Calculated properties

compound & symmetry & method & remark & formation energy [eV/atom] & experimental value \\
\hline
AlWC2 & P-6m2 & PET-OMat-S (machine-learned potential) & - & 0.24 & - \\
Co₆NbW & P6̄m2, hexagonal & PBE & - & -0.12 & - \\
MoNW & R3m, rhombohedral & r²SCAN & - & -0.23 & - \\
CoRuSi₂Zr & I4̄m2, tetragonal & SevenNet-0 (machine-learned potential) & - & -0.80 & - \\
CHf₂O & R3̄m, rhombohedral & PBEsol & - & -1.82 & - \\
Ga₂Re & P6₃/mmc, hexagonal & PET-OMat-S (machine-learned potential) & - & 0.30 & - \\
GeO₄Sn & Cmmm, orthorhombic & PBEsol & - & -1.74 & - \\
O3-NaO₂Rh & R3̄m, rhombohedral & MACE-MPA-0 (machine-learned potential) & - & -1.25 & - \\
C₂SiTa & P6̄m2, hexagonal & PBE & - & 0.32 & - \\
Ni₂ScSi₂ & I4/mmm, tetragonal & LDA & - & -0.88 & - \\
ZnTe & F-43m & optB86b-vdW & - & -0.41 & formation enthalpy -120 kJ/mol, or -0.624 eV/atom (zincblende (B3), 298 K) \\
CN₂VZr₂ & P3̄m1, trigonal & r²SCAN & doubtful & -1.32 & - \\
PdPtSn2 & P-3m1 & optB86b-vdW & - & -0.57 & - \\
C₄HfZr₃ & P4/mmm, tetragonal & PBE & doubtful: it includes the strain energy of another functional's geometry & -0.96 & - \\
W3Ni & Pm-3m & MACE-MPA-0 (machine-learned potential) & - & 0.14 & - \\
IrRu & P6̄m2, hexagonal & PBEsol & - & -0.04 & - \\
TiAl2Ru3 & P4/mmm & MACE-MPA-0 (machine-learned potential) & - & -0.73 & - \\
GaInN₃Sc & P3m1, trigonal & PET-OMAD-S (machine-learned potential) & - & -0.66 & - \\
B2 AuY & - & AM05 & - & -0.84 & - \\
AlB₂N₂P & I4̄m2, tetragonal & PBE & - & -0.59 & - \\
Heusler LiNi₂Sn & - & MACE-MPA-0 (machine-learned potential) & - & -0.28 & - \\
AlC₂Zr & R3̄m, rhombohedral & SevenNet-0 (machine-learned potential) & - & -0.16 & - \\
MgCd2S3 & P3m1 & PBEsol & - & -0.88 & - \\
YPt2 & Fd-3m & SevenNet-0 (machine-learned potential) & - & -1.10 & - \\
AlGeNa & P4/nmm, tetragonal & WC & - & -0.22 & - \\
CTiW & P3m1, trigonal & PBEsol & - & -0.52 & - \\
CN₂Nb₂W & P6̄m2, hexagonal & PBEsol+SOC & doubtful: it includes the strain energy of another functional's geometry & -0.76 & - \\
N₃VW₂ & P6̄m2, hexagonal & PBEsol & - & -0.69 & - \\
SrSi₂ (strontium disilicide) & P3̄m1, trigonal & PBEsol & - & -0.42 & SrSi2 (I41/amd): formation enthalpy -120.9 kJ/mol (298 K, Knudsen effusion mass spectrometry and weight loss) \\
MgS₃Zn₂ & I4̄m2, tetragonal & PET-OMAD-S (machine-learned potential) & - & -1.02 & - \\
CuGeLi₂ & F4̄3m, cubic & rVV10 & - & -0.30 & - \\
CRuTi₂ & P6₃/mmc, hexagonal & PBEsol & - & -0.62 & - \\